DFT results

Calculations on LiBaLaBr6 (P-31c) with r2SCAN+rVV10 yield an energy of formation of -2.17 eV/atom.

With DFT (r2SCAN), we obtain for Au1 Ca1 La1 (I4mm) an energy of formation of -0.55 eV/atom.

Experimentally, ScS (Fm-3m) has a formation enthalpy of -413 kJ/mol (powder, 298 K, mass-loss Knudsen effusion). With DFT (r2SCAN), we obtain for ScS (P63/mmc) an energy of formation of -2.06 eV/atom.

Calculations on Ir2 Pt1 V3 (Imma) with DFT (r2SCAN) yield an energy of formation of -0.60 eV/atom.

With DFT (r2SCAN), we obtain for LaCu2Sn (P63/mmc) an energy of formation of -0.39 eV/atom.

Calculations on NbRu2Pt (P4/mmm) with DFT (r2SCAN) yield an energy of formation of -0.44 eV/atom.

With DFT (r2SCAN), we obtain for Cr1 Pd6 Sn1 (P4/mmm) an energy of formation of -0.31 eV/atom.

With DFT (r2SCAN), we obtain for Fe3 Ir1 Si4 (R3) an energy of formation of -0.36 eV/atom.

Calculations on Hf10FeSnSb4 (I422) with DFT (r2SCAN) yield an energy of formation of -0.48 eV/atom.

Calculations on Ag2 Cl2 F2 Hg1 (C2/m) with DFT (r2SCAN) yield an energy of formation of -1.01 eV/atom.

With DFT (r2SCAN), we obtain for Pd2 Sn1 Sr5 (I4/mcm) an energy of formation of -0.60 eV/atom.

With r2SCAN+rVV10, we obtain for AuIn2Te4 (P3m1) an energy of formation of -0.22 eV/atom.

With DFT (r2SCAN), we obtain for YMgPt (P-62m) an energy of formation of -1.01 eV/atom.

With DFT (r2SCAN), we obtain for Au4 Cu1 Ga3 Sr2 (P-4m2) an energy of formation of -0.57 eV/atom.

With DFT (r2SCAN), we obtain for K2 O14 Se2 U3 (P-1) an energy of formation of -2.51 eV/atom.

With DFT (r2SCAN), we obtain for Ga1 Mn3 Zr2 (R-3m) an energy of formation of -0.30 eV/atom.

Calculations on Ba3AgAu3 (Imm2) with DFT (r2SCAN) yield an energy of formation of -0.68 eV/atom.

With DFT (r2SCAN), we obtain for Ac1 Br1 Mo1 O4 (C2/m) an energy of formation of -2.70 eV/atom.

Calculations on CuMn2O6 (P-31m) with r2SCAN+U yield an energy of formation of -1.25 eV/atom.

Calculations on Cl2 O2 Pr1 Sm1 (P4mm) with DFT (r2SCAN) yield an energy of formation of -3.39 eV/atom.

Calculations on Al2 Cu4 Sc1 Zn1 (P4/mmm) with DFT (r2SCAN) yield an energy of formation of -0.25 eV/atom.

With DFT (r2SCAN), we obtain for La2 P1 Pt6 (C2/m) an energy of formation of -1.01 eV/atom.

With r2SCAN+rVV10, we obtain for Am1 I5 (Cm) an energy of formation of -0.86 eV/atom.

With DFT (r2SCAN), we obtain for In1 O6 V1 Zn2 (C2/c) an energy of formation of -1.95 eV/atom.